At the PBEsol level, PbSZr (space group P4/nmm) (under biaxial strain of -1.5% in the (001) plane) shows a lattice constant a of 3.915 Å, a lattice constant c of 8.195 Å, a density of 8.737 g/cm³, a mean distance to the nearest neighbour of 2.662 Å, a shortest distance from S to its first shell of neighbours of 2.608 Å and a longest distance from S to its first shell of neighbours of 2.840 Å.
At the PBEsol level, face-centered cubic Co shows an elastic constant C12 of 200.5 GPa, an elastic constant C44 of 169.1 GPa and a largest spin moment on one atom of 1.639 μB. In the lab, it shows a C12 of 160 GPa (298 K) and a C44 of 92 GPa (298 K). In the lab, Co (cubic close-packed (fcc), nanocrystalline, Fm-3m) shows an ordered moment of 1.8 μB (film, 21.6 nm, for Co, 300 K, SQUID magnetometry).
At the GFN1-xTB (tight binding) level, GeSi3Sn2 (space group Imm2) (-1.5% uniaxial deformation along [010]) shows an energy relative to the unstrained cell of 1.385 meV/atom and a uniaxial stress, positive in tension of -1.129 GPa.
At the PBEsol level, CuTiO2 (space group R-3m) shows a volume of 11.0 Å³/atom.
At the MACE-MPA-0 (machine-learned potential) level, Al2BaHfO6 (space group R32) (6 GPa) shows a volume of 10.9 Å³/atom.
At the r2SCAN level, CuGaSe2 (space group P4/mmm) shows a density of states within about 0.2 eV of the Fermi level of 0.400 states/eV per atom and a mean Fermi velocity of 7.373 10⁵ m/s.
At the PBEsol level, sinoite (N2OSi2) (under biaxial strain of -4.5% in the (001) plane) shows a lowest optical phonon at the zone centre (negative if imaginary) of 203.9 cm⁻¹, a mean electronic relative permittivity of 3.523 and a long-wavelength refractive index (mean over directions) of 1.877. In experiments on unstrained N2OSi2 (sinoite, Cmc21), the refractive index is 1.74 (at 589 nm, least principal value).
According to GW (G0W0 from PBE), AlBN2 (space group P-6m2) has a theoretical band gap of 4.32 eV.